Calculated properties

Formula	Space group	observed	Functional	Remark	Calculated band gap [eV]
cadmium chloride hydroxide	No. 156	-	r²SCAN+D4	-	3.05
YP2O6F	No. 122	-	HSE06	-	7.85
TaTeSe	No. 8	-	r²SCAN+rVV10	-	0.00
KLaCdO3 (potassium lanthanum cadmium oxide)	No. 160	-	HSE06	-	3.01
Dy2CoAs2 (dysprosium cobalt arsenide)	No. 194	-	r2SCAN	4f levels left out	0.00
cubic perovskite sodium tantalum oxide	-	NaTaO3 (perovskite): band gap = 4.0 eV (approximate value)	HSE06	-	3.76
intermetallic LaTlPb2	No. 123	-	r2SCAN	-	0.00
TiVReOs	F-43m	-	r2SCAN	-	0.00
NaAs4O6Br	No. 191	-	HSE06	-	4.26
barium metaniobate	No. 160	BaNb2O6 (C2221): band gap = 3.84 eV (powder, diffuse reflectance)	DD-r²SCANH with spin-orbit coupling	-	5.32
La2ZnSnO6 (lanthanum zinc tin oxide)	No. 14	-	r2SCAN	-	3.67
SrCuZnH (strontium copper zinc hydride)	No. 129	-	r2SCAN	-	0.00
Na2TlAlS4	I-4	-	HSE06	-	3.06
CaMg2GaN3 (calcium magnesium gallium nitride)	No. 160	-	HSE06	-	1.59
Rh2CeB2C	No. 139	band gap = 0 eV (a metal, no gap)	r2SCAN	-	0.00
HfZrN	P3m1	-	PBE	-	0.00